* BiO2 (No. 15): SCAN0 calculated band gap 3.2 eV [lab value: optical gap 2.0 eV (at an unstated temperature)]
* ScAuGe (P63mc), +1% uniaxial strain along [11-20]: MS-PBEl calculated band gap 0.0 eV
* O2Pd (No. 164): rVV10 (remark: doubtful: it relaxed to a cell whose proportions differ from the given one's by over 8%) calculated band gap 0.8 eV
* GaInMo2O8 (No. 164): DFT-HSE06 calculated band gap 4.1 eV
* ZrTiO4 (C2), +3% biaxial strain in the (001) plane, other dimensions held: PBEsol+DMFT calculated band gap 4.2 eV [lab value: unstrained ZrTiO4 (alloy, Pbcn): band gap 3.65 eV (diffuse reflectance at room temperature)]
* chalcopyrite AlGaN2, (100) biaxial strain, ε = +2.4%: DFT (LDA) calculated band gap 2.8 eV
* GaBP2 (P3m1), -1.5% biaxial strain in the (0001) plane: HSE12s calculated band gap 0.6 eV
* NaLiTe (P42/mmc): RS-DDH calculated band gap 3.7 eV
* Bi2Cs2O5 (No. 1), under uniaxial strain of -0.75% in the [100] direction: GW (G₀W₀@PBEsol) calculated band gap 2.7 eV
* V4Ni (C2/m): AM05 calculated band gap 0.0 eV
* F3Li3MoO3 (No. 146): DD-r²SCANH calculated band gap 7.6 eV
* Br6CsMgSb (No. 149): DFT-HSE06 calculated band gap 3.8 eV
* NaRbS2Zn (No. 15): DFT-HSE06 calculated band gap 3.5 eV
* Ga5PSb4 (No. 160): DFT-PBEsol calculated band gap 0.0 eV
* CsFH (No. 12), at 3 GPa: SOGGA calculated band gap 5.5 eV
* Pb3SeSn2Te4 (No. 166): DFT (LDA) calculated band gap 0.3 eV
* AlCo2Ga (No. 225): HISS calculated band gap 0.0 eV
* ScZrRuIr (F-43m): DFT (LDA) calculated band gap 0.0 eV
* Mg3O5Zn2 (No. 71), at 4 GPa: DFT-HSE06 calculated band gap 4.6 eV
* Cl6KMgP (No. 149), (10-10) biaxial strain, ε = +3.6%: DFT-PBEsol calculated band gap 3.2 eV
* TaNi2 (Cmcm), on the lattice of TaPt2: SOGGA calculated band gap 0.0 eV
* Br4HgPbTl2 (No. 12): DFT (LDA) calculated band gap 1.8 eV
* CdSnAsSb (R3m), +3% uniaxial strain along [0001]: DFT-HSE06 calculated band gap 0.0 eV
* AuCu2Al (Pmmm): r²SCAN+rVV10 calculated band gap 0.0 eV